Computed values

compound, space group, system, theory, remark, result, experiment
CoPt3, Cmmm, -, r2SCAN, -, volume 14.4 Å³/atom, CoPt3 (Pm-3m): volume 14.06 Å³/atom (diffraction)
BiVO4, P3212, -, r2SCAN, -, energy of formation -2.02 eV/atom, -
Pt₃Li₂, P4₃32, -, r2SCAN, -, density 14.77 g/cm³; energy above competing phases 77 meV/atom; cohesive energy 4.55 eV/atom; states at Fermi level 0.23 per eV per atom, -
TiCa₂O₄, Pbam, -, r2SCAN, -, net moment 0.00 μB/atom, -
Al₂Pd₂Ir₃Zr₂RbAs₂, P-3m1, -, r2SCAN, -, net moment 0.00 μB/atom, -
PrLi₂BO₄, I-42m, -, r2SCAN, -, density 4.92 g/cm³; energy above competing phases 71 meV/atom, -
K₂NH₂, C2, -, r2SCAN+rVV10, -, volume 26.3 Å³/atom, -
Mg₄Ca₉Sb₉, Pbam, -, r2SCAN, -, bulk modulus 39 GPa, -
SnSr₄Se₂S₃, Imm2, -, HSE06, -, computed least direct gap 1.33 eV; computed band gap with spin-orbit coupling 1.30 eV, -
V₄Mn₃Mg₃O₁₆, R32, (10-11)-oriented surface, r2SCAN+U, may be polar, surface energy 0.97 J/m2, -
Ni₇Co₂, P-31m, -, r2SCAN, -, largest atomic moment 1.99 μB; magnetisation 1.08 T; size of the spin polarisation at Fermi level 73 %; lead of parallel spins over the best other order 36 meV per magnetic atom, -
Ta₂Sr₂Cs₅O₈F₃, R-3m, -, PBE0, -, net moment 0.00 μB/atom, -
TiGe2O6, C2/c, interstitial He, r2SCAN, -, binding energy of one added He atom -0.31 eV; volume that one added He atom takes up 3.5 Å³; change of the cell's net moment with one He atom added 0.00 μB, -
Ca₄Ba₃Ge₁₃, P2₁/m, -, r2SCAN, -, energy of formation -0.56 eV/atom, -
BeAl2O4, Pnma, interstitial Ne, "r2SCAN, against HSE06's band edges", -, "defect's donor level, below the conduction-band bottom 8.28 eV; defect's deepest level, from the nearer band edge 0.04 eV", -
Sr11P6O2, C2, (111) surface, r2SCAN, may be polar, surface energy 0.67 J/m2, -
HfW8Al, P4/m, -, r2SCAN, -, bulk modulus 261 GPa, -
Mo₃Nb₄Cs₄O₁₄, P-6, -, r2SCAN, -, volume 15.2 Å³/atom, -
LaHfSbO6, P312, (2-1-12) surface, r2SCAN, -, surface energy 1.13 J/m2, -
TiRhCl₇, Pnnn, -, r2SCAN+U, -, density 2.72 g/cm³; energy above competing phases 65 meV/atom, -
SnNi₂Zr₂, P4₂/mnm, "(112)-oriented surface, non-spin-polarized", r2SCAN, -, surface energy 1.80 J/m2, -
TlTi₆B₁₁, R3m, -, r2SCAN, -, volume 9.8 Å³/atom, -
Al₂Cs₃H₃F₆, R-3c, (01-12)-oriented surface, r2SCAN+rVV10, -, semilocal electron affinity 0.30 eV; semilocal ionisation energy 6.13 eV, -
Al₂CaO₄-II, -, -, "r2SCAN+U, at the ground state's structure", -, estimated depth of Ce³⁺'s 5d level below the conduction band 0.67 eV, -
Ti2Fe4AlSb, P4/mmm, -, BEEF-vdW, -, energy of formation -0.36 eV/atom, -
LaSc(BO3)2, P-1, "(112) surface, against: SiC", "band alignment (HSE06, as a correction to r2SCAN)", about 1.0 eV more on a face of like energy, limiting barrier from cubic SiC by HSE06 at the most stable face 1.20 eV, -
Sr₃NaGeSe₃, I-43m, -, r2SCANh, -, net moment 0.00 μB/atom, -
Nb₅Hf₂C₅, P-1, -, r2SCAN, -, shear modulus 126 GPa; Young's modulus 318 GPa, -
RuThY₂, Pnma, (010)-oriented surface, r2SCAN, "on (010), next to Y", barrier to splitting gaseous CH4 in r2SCAN 0.49 eV; barrier to splitting adsorbed CH4 in r2SCAN 0.64 eV; transition-state energy for splitting CH4 in r2SCAN 0.49 eV, -
Cs₂GeSe₃, C2/m, -, r2SCAN+rVV10, -, shear modulus 7 GPa; Young's modulus 17 GPa, -
Ag₁₅Ba₁₆Sb₁₅PH, Amm2, -, HSEsol, -, energy of formation -0.91 eV/atom, -
Al₂BeSiP₄, Pc, carriers: holes, "PBEsol, with the gap widened to HSE06's", -, electronic permittivity with the gap widened to HSE06's 8.0; static permittivity with the gap widened to HSE06's 9.7, -